Computed values

crystal & space group & case & functional & remark & result & experiment \\
\hline
RbCl2 & C2/m & - & HSE06 hybrid DFT & - & calculated smallest direct gap 4.157 eV & - \\
ordered Mg0.5Zn0.5O & P-4m2 & -1% uniaxial strain along [001] & HSE06 hybrid DFT & - & calculated smallest direct gap 3.698 eV & Mg0.5Zn0.5O (alloy, P63mc): band gap 4.5 eV (film) \\
BaMgPF & P4/nmm & on the lattice of BaMgAsF & vdW-DF-C09 & - & calculated smallest direct gap 1.843 eV & - \\
Rb2Zn2PAs & P-6m2 & on the lattice of K2Zn2PAs & WC & - & calculated smallest direct gap 0.711 eV & - \\
ordered ZnS0.25Te0.75 & R3m & - & HSE06 hybrid DFT & - & calculated smallest direct gap 1.431 eV & - \\
Ba4Tl3InBi4 & Cm & - & r2SCAN+D4 & - & calculated smallest direct gap 1.074 eV & - \\
Sc3InAl2N6 & P-3m1 & on the lattice of Sc3GaAl2N6 & DFT (PBEsol) & - & calculated smallest direct gap 1.935 eV & - \\
ZnCd4SeTe4 & Imm2 & - & r2SCAN0 & - & calculated smallest direct gap 2.367 eV & - \\
MgPb2S3 & Immm & - & DFT-LDA & - & calculated smallest direct gap 1.167 eV & - \\
PbZnSeTe & R3m & - & r2SCAN meta-GGA & - & calculated smallest direct gap 1.344 eV & - \\
CsScCdI6 & P312 & - & HSE06 hybrid DFT & - & calculated smallest direct gap 3.168 eV; hole mass (harmonic mean over directions) 2.026 m_e; shear modulus (Hill average) 3.95 GPa; Young's modulus (Hill average) 10.48 GPa; elastic constant C11 20.66 GPa; elastic constant C12 9.48 GPa & - \\
MgS2 & Pa-3 & +2% biaxial strain in the (001) plane & DFT (PBEsol) & - & calculated smallest direct gap 2.476 eV & - \\
ZrTiSnS6 & P3m1 & -2% uniaxial strain along [11-20] & TPSSh & - & calculated smallest direct gap 1.118 eV & - \\
Rb3NbSeTe3 & R3m & - & evGW0@r2SCAN & - & calculated smallest direct gap 2.914 eV & - \\
Mg5Zn2O7 & I4/mmm & at 2.5 GPa & DFT (PBEsol) & - & calculated smallest direct gap 3.517 eV & - \\
In3P2Sb & P3m1 & on the lattice of In3P2As & HSE06 hybrid DFT & - & calculated smallest direct gap 0.268 eV & - \\
Ga4NAs2Bi & I-42m & - & HSE06 hybrid DFT & - & calculated smallest direct gap 0.455 eV & - \\
InGaAlP3 & Cm & - & DSH & - & calculated smallest direct gap 2.544 eV & - \\
MgHg2Te3 & I-4m2 & - & SOGGA & - & calculated smallest direct gap 0.163 eV & - \\
Sn5S2Se2Te & R3m & on the lattice of Pb5S2Se2Te & HISS & - & calculated smallest direct gap 0.551 eV & - \\
GaAl2As3 & I-4m2 & -2.4% biaxial strain in the (110) plane & HSE12 & - & calculated smallest direct gap 2.287 eV & - \\
KCaBiI6 & P312 & -0.8% biaxial strain in the (0001) plane & HSE06 hybrid DFT & - & calculated smallest direct gap 3.685 eV & - \\
MgSnBr6 & R-3 & -3% biaxial strain in the (0001) plane & evGW@r2SCAN & - & calculated smallest direct gap 3.523 eV & - \\
KBa2BiO5 & Immm & - & GW (G0W0@HSE06) & - & calculated smallest direct gap 3.729 eV & - \\
Ba2PtO4 & Pbam & - & HSE06 hybrid DFT & - & calculated smallest direct gap 2.396 eV & - \\
RbAuSeO2 & C2/c & - & HSE06 hybrid DFT & - & calculated smallest direct gap 2.556 eV & - \\
SnSi3Ge4 & R3m & - & HSE12s+SOC & - & calculated smallest direct gap 0.294 eV & - \\
AgTlGeBr6 & P312 & - & r2SCAN+SOC & - & calculated smallest direct gap 0.561 eV & - \\
LiSnAs & P3m1 & on the lattice of LiSnP & r2SCAN meta-GGA & - & calculated smallest direct gap 2.105 eV & - \\
ordered Ge0.25Si0.75 & Pmma & +2% uniaxial strain along [100], other dimensions held & HSE06 hybrid DFT & - & calculated smallest direct gap 1.006 eV & - \\
Tl2PdCl3Br & Amm2 & -0.8% uniaxial strain along [001] & HSE06 hybrid DFT & - & calculated smallest direct gap 2.645 eV & - \\
ordered InSe0.75S0.25 & R3m & +2% biaxial strain in the (0001) plane & DFT-LDA & doubtful: the gap is so narrow that the bands may be crossed or inverted & calculated smallest direct gap 0.195 eV & - \\